Calculated properties

## ordered InAs0.625Sb0.375 [Pmm2], Pmm2 ordered phase, 54% dissimilar pairs
PET-OMat-S (machine-learned potential) results
polycrystalline transverse sound velocity: 2.000 km/s
θD from elastic constants: 208.8 K

## VTi2CN2 [C2], C2 atomic arrangement
GFN1-xTB (tight binding) results
polycrystalline transverse sound velocity: 4.515 km/s
θD from elastic constants: 728.5 K

## baddeleyite-type hafnia
PBEsol results
polycrystalline transverse sound velocity: 3.140 km/s
θD from elastic constants: 462.5 K
experimental value: Debye temperature 484 K (polycrystal, from elastic constants, from sonic-resonance elastic moduli)

## ordered Si0.5Ge0.5 [Pm]
GFN1-xTB (tight binding) results
polycrystalline transverse sound velocity: 3.246 km/s
θD from elastic constants: 378.3 K